DFT results

DD-RSH-CAM gives ZnGeN2 in R-3m a computed direct gap Eg,dir of 2.872 eV. In the lab, ZnGeN2 (orthorhombic, Pna21) shows a band gap of 3.3 eV.

PET-MAD-S 1.6 (machine-learned potential) predicts that FrCsAt2 in P4/mmm (+0.8% biaxial strain in the (001) plane) has a strain energy per atom of 0.352 meV/atom and an average in-plane normal stress (+ tensile, − compressive) of 0.122 GPa.

r²SCAN gives Ga3NP2 in I-4m2 (uniaxially strained by -1% along [001]) a mean strain normal to the load axis of 0.312 %.

HSE gives Rb2Li2SSe in P4mm a computed direct gap Eg,dir of 3.745 eV.

r2SCAN+D4 predicts that RbK2Cu3As2 in R-3m has an electron effective mass m* of 0.35 mₑ.

HSEsol gives MgCd2Zn2S5 in Imm2 (+0.5% biaxial strain in the (001) plane) a computed direct gap Eg,dir of 2.719 eV, a strain energy per atom of 0.234 meV/atom and an average in-plane normal stress (+ tensile, − compressive) of 0.337 GPa.

GGA-PBEsol predicts that Pd3CuAu2In6 in R-3 has a frequency of the lowest Γ-point optical mode (negative values denote imaginary frequencies) of 41.55 cm⁻¹.

SOGGA11 predicts that Zr2As in I4/mmm has a frequency of the lowest Γ-point optical mode (negative values denote imaginary frequencies) of 88.99 cm⁻¹.

PET-OMat-S (machine-learned potential) predicts that BaO2 in Immm has a mean atomic volume of 19 Å^3/atom. As measured, BaO2 (I4/mmm) has a volume of 16.52 Å³/atom (diffraction).

PET-MAD-S 1.6 (machine-learned potential) predicts that RbAlSiO4 in I-4 has a frequency of the lowest Γ-point optical mode (negative values denote imaginary frequencies) of 46.50 cm⁻¹.

GGA-PBEsol gives MgLi2SnSe4 in I-4 an electron effective mass m* of 0.28 mₑ.

HSE predicts that CaPtSiN in P4/nmm (remark: without LO-TO splitting) has a highest-frequency Γ mode without LO–TO splitting of 1037 cm⁻¹.

r2SCAN+SOC gives delafossite PdCoO2 (ε_biax = -1.6% in the (10-10) plane) a mean atomic volume of 10 Å^3/atom.

LDA predicts that Sn3Ge3Si2 in P3m1 has a mean atomic volume of 25 Å^3/atom.

LAK gives Ag2In2Se3S in Pm (remark: doubtful: it includes the strain energy of another functional's geometry) a ΔEf of -0.6 eV atom⁻¹.

HSEsol+SOC gives tetragonal SrCuO2 a density of states within about 0.2 eV of the Fermi energy of 0.138 states/eV per atom.